First-principles data

[BLYP] orthorhombic Cr7C3: V/N = 9.7 A^3/atom; vs observed: volume 9.63 Å³/atom (diffraction)
[PBEsol] ZrSeS (P3m1): V/N = 23.5 A^3/atom
[OFR2] Fe2P (P-62m): V/N = 10.8 A^3/atom; vs observed: volume 11.42 Å³/atom (85 K, diffraction)
[PET-OMATPES (a learned potential that was trained on r2SCAN), at its own relaxed structure and not DFT's] SiS2-type BeBr2: V/N = 28.4 A^3/atom; vs observed: volume 26.77 Å³/atom (diffraction)